{"formula": "FeOsIn6", "sg": "Pmn21", "xc": "HSE06", "calculated VBM–CBM gap [eV]": 0.83}
{"formula": "TaWMo(1 0 0) surface", "sg": "I4mm", "case": "12.7 Å thick layer", "xc": "HSE06", "calculated VBM–CBM gap [eV]": 0.00}
{"formula": "Sr3In4Ge2(0 1 0) surface", "sg": "C2/m", "case": "6.9 Å thick layer", "xc": "WC", "calculated VBM–CBM gap [eV]": 0.00}
{"formula": "Pd2Ni2Zn3(10-11) surface", "sg": "R-3m", "case": "3.5 Å thick layer", "xc": "r2SCAN+rVV10", "calculated VBM–CBM gap [eV]": 0.00}
{"formula": "MgIn2Ga2", "sg": "P4/mbm", "xc": "WC", "calculated VBM–CBM gap [eV]": 0.00}
{"formula": "SnGeS2Se2", "sg": "P222", "xc": "LDA", "calculated VBM–CBM gap [eV]": 1.15}
{"formula": "NiAuSn2", "sg": "Pmmn", "case": "(100) surface, 7.7 Å film", "xc": "HSE06", "calculated VBM–CBM gap [eV]": 0.00}
{"formula": "HfTa2TiSe8", "sg": "Cm", "case": "isolated sheet, 2 monolayers", "xc": "mBEEF", "calculated VBM–CBM gap [eV]": 0.00}
{"formula": "Sc3RhGa3Si2(10-10) surface", "sg": "P-62m", "case": "11.3 Å thick layer", "xc": "HSE06", "calculated VBM–CBM gap [eV]": 0.00}
{"formula": "Zr2NiAsP", "sg": "P63/mmc", "xc": "PBEsol+DMFT", "calculated VBM–CBM gap [eV]": 0.00}
{"formula": "ScHfIrPd(1 1 0) surface", "sg": "F-43m", "case": "11.5 Å thick layer", "xc": "r2SCAN", "calculated VBM–CBM gap [eV]": 0.00}
{"formula": "hexagonal YH3O3(0001) surface", "case": "5.2 Å thick layer", "xc": "HSE06", "calculated VBM–CBM gap [eV]": 5.38}
{"formula": "Na4La2TcReN8", "sg": "C2", "xc": "r2SCAN0", "calculated VBM–CBM gap [eV]": 3.31}
{"formula": "LaYSbO2", "sg": "I4mm", "case": "(100) surface, 3.9 Å film", "xc": "HSE12", "calculated VBM–CBM gap [eV]": 0.00}
{"formula": "Ru3PtGeSi3(1 1 0) surface", "sg": "P4mm", "case": "10.6 Å thick layer", "xc": "r2SCAN", "calculated VBM–CBM gap [eV]": 0.00}
{"formula": "EuVO4", "case": "(001) film, about 11 Å thick, with Se for the outermost O", "xc": "HSEsol", "remark": "doubtful: the run may have ended in a false, metastable or unconverged electronic or spin state", "calculated VBM–CBM gap [eV]": 0.00}
{"formula": "In3Ga3Se4Te2", "sg": "Cm", "case": "isolated sheet, 2 monolayers", "xc": "HSE06@PBE", "calculated VBM–CBM gap [eV]": 1.67}
{"formula": "Ba5SrLa2In8", "sg": "I4/mmm", "xc": "r2SCAN", "calculated VBM–CBM gap [eV]": 0.00}
{"formula": "Cd2Hg2Mg5ZnSe10", "sg": "Pm", "xc": "r2SCAN50", "calculated VBM–CBM gap [eV]": 3.76}
{"formula": "AsP", "sg": "R-3m", "case": "isolated sheet, 2 monolayers", "xc": "HSE06+D3(BJ)", "calculated VBM–CBM gap [eV]": 1.85, "experimental value": "bulk AsP (alloy, Cmce): band gap = 0.23 eV (FTIR absorption)"}
{"formula": "In2ZrSe3", "sg": "P21/m", "xc": "r2SCAN+rVV10+SOC", "remark": "doubtful: the gap is so narrow that the bands may be crossed or inverted", "calculated VBM–CBM gap [eV]": 0.06}
{"formula": "MgSc2Pd4Sn(11-20) surface", "sg": "R-3m", "case": "4.6 Å thick layer", "xc": "HISS", "calculated VBM–CBM gap [eV]": 0.00}
{"formula": "Hf3PdCu2Zn3", "sg": "P-62m", "xc": "r2SCAN", "calculated VBM–CBM gap [eV]": 0.00}
{"formula": "RhPt2Ga2", "sg": "P-3m1", "case": "(10-10) surface, 10.7 Å film", "xc": "LDA", "calculated VBM–CBM gap [eV]": 0.00}